- NaLiHfZr$_3$N$_6$ (space group P3$_1$12, #151): DFT (PBEsol) formation energy from the elements -1.51 eV atom⁻¹
- KCuThS$_3$ (space group Cmcm, #63): HSE06 hybrid DFT calculated minimum vertical gap between the valence and conduction bands 3.03 eV, calculated fundamental gap including spin–orbit effects 2.98 eV; vs lab value: band gap = 2.95 eV (optical measurement)
- HfGeTe$_4$ (space group Cmc2$_1$, #36): r²SCAN+rVV10 calculated density 7.11 g/cm3, formation energy ΔE$_{cp}$ relative to the most competing phases -14 meV atom⁻¹, cohesive energy E$_c$ 3.99 eV atom⁻¹; vs lab value: density = 7.35 g/cm³ (orthorhombic, 113 K, X-ray density)
- MoN2 (space group Fd-3m): r²SCAN+rVV10 cell volume per atom 25.4 Å^3/atom